{"formula": "CaYGaSe4", "sg": "Pnma", "xc": "the study of doping limits (r²SCAN+rVV10, against HSE06's band edges)", "lowest Fermi level attainable by p-type doping, referenced to the VBM [eV]": 1.13, "EC − EF at the n-type doping limit [eV]": 0.66, "lesser of the p-type doping limit above EV and the n-type doping limit below EC [eV]": 0.66}
{"formula": "Al16HgNi31Hf16", "sg": "Cm", "xc": "DFT (r2SCAN)", "E_f [eV per atom]": -0.6}
{"formula": "triclinic niobium trisulfide", "xc": "DD-RSH-CAM with spin-orbit coupling", "calculated band-gap energy [eV]": 1.1, "expt.": "band gap 1.0 eV (photoconduction edge)"}
{"formula": "BeCd3O4", "sg": "Pnma", "xc": "DFT (r2SCAN)", "modulus of rigidity [GPa]": 29, "Young modulus [GPa]": 81}
{"formula": "InZn3AuPd3", "sg": "R3m", "xc": "RPBE", "H adsorption energy (RPBE) [eV]": -0.07, "CO adsorption energy using the revised PBE functional of Hammer, Hansen and Nørskov [eV]": -0.75, "E_ads(H) − E_ads(CO) (RPBE) [eV]": 0.68}
{"formula": "W2Se3S (0 0 1)", "sg": "Pnma", "xc": "DFT (r2SCAN)", "IP [eV]": 5.3}
{"formula": "CsTh2AsP2", "sg": "P-3m1", "case": "(0001) surface", "xc": "r²SCAN+rVV10", "IP [eV]": 1.7}
{"formula": "Bi7Te5", "sg": "P-3m1", "xc": "r²SCAN+rVV10", "magnetization M [Bohr magnetons per atom]": 0.0}
{"formula": "Os2Re3Ta4Lu (02-21)", "sg": "R-3m", "xc": "DFT (r2SCAN)", "specific surface energy [J m⁻²]": 3.3}
{"formula": "Ba(O2)2", "sg": "Immm", "xc": "r²SCAN+rVV10", "largest atomic magnetic moment [Bohr magnetons]": 0.34, "μ_0M_s [T]": 0.28, "magnitude of the spin polarisation of the Fermi-level density of states [%]": 100, "energy change from FM to the most stable non-FM ordering [meV per magnetic atom]": 8}
{"formula": "Sr2Li2IF5", "sg": "P4/nmm", "xc": "r²SCAN+rVV10", "hole self-trapping energy [eV]": 0.53, "self-trapped hole level depth [eV]": 1.53, "hole hopping activation energy Ea [eV]": 0.00}
{"formula": "TlIr7W2", "sg": "I4/mmm", "xc": "DFT (r2SCAN)", "E_f [eV per atom]": -0.2}